Computed values

Hf₄Se (Pm3̄m, cubic); MACE-MPA-0 (machine-learned potential) (remark: without LO-TO splitting); top zone-centre optical mode: 342 cm^-1
ordered Ta₀.₅Nb₀.₅Si (R3̄m, rhombohedral); PET-MAD-S 1.6 (machine-learned potential) (remark: without LO-TO splitting); top zone-centre optical mode: 394 cm^-1
magnesium orthogermanate (Imma, orthorhombic); MACE-MPA-0 (machine-learned potential) (remark: without LO-TO splitting); top zone-centre optical mode: 746 cm^-1; vs expt.: Mg2GeO4 (Fd-3m): highest zone-centre phonon = 777 cm⁻¹ (powder, Raman)
CuZnPd₂Pt₄Mg₈ (P2/m, monoclinic); PET-MAD-S 1.6 (machine-learned potential) (remark: without LO-TO splitting); top zone-centre optical mode: 321 cm^-1
InNi₂ (P3̄m1, trigonal); PET-OMat-S (machine-learned potential) (remark: without LO-TO splitting); top zone-centre optical mode: 220 cm^-1
C₃H₂₀N₄O₁₀ (Fmm2, orthorhombic); rVV10 (remark: without LO-TO splitting); top zone-centre optical mode: 3397 cm^-1
MoCr3Al2C2 (P3m1); PBEsol (remark: without LO-TO splitting); top zone-centre optical mode: 697 cm^-1
Ni₃Ag₇ (C2/m, monoclinic); MACE-MPA-0 (machine-learned potential) (remark: without LO-TO splitting); top zone-centre optical mode: 178 cm^-1
Al2SiSe (R-3m); MACE-MPA-0 (machine-learned potential) (remark: without LO-TO splitting); top zone-centre optical mode: 288 cm^-1
Cu₄W (I4/m, tetragonal); SevenNet-l3i5 (machine-learned potential) (remark: without LO-TO splitting); top zone-centre optical mode: 245 cm^-1
InRh₂Mn (P4/mmm, tetragonal); r2SCAN (remark: without LO-TO splitting); top zone-centre optical mode: 246 cm^-1
ScZrNi4Al2 (P-6m2); HSE06 (remark: without LO-TO splitting); top zone-centre optical mode: 350 cm^-1
Pb₂CoMn₃V₂ (R3m, rhombohedral); MACE-MPA-0 (machine-learned potential) (remark: without LO-TO splitting); top zone-centre optical mode: 219 cm^-1
Zn₄BeS₃Se₂ (I4̄m2, tetragonal); PBEsol (remark: without LO-TO splitting); top zone-centre optical mode: 534 cm^-1
monoclinic benzene (C₆H₆) (P2₁/c, monoclinic); PET-OMAD-S+D3(BJ) (machine-learned potential) (remark: without LO-TO splitting); top zone-centre optical mode: 3092 cm^-1
pentacopper silicide (P6̄2m, hexagonal); MACE-MPA-0 (machine-learned potential) (remark: without LO-TO splitting); top zone-centre optical mode: 278 cm^-1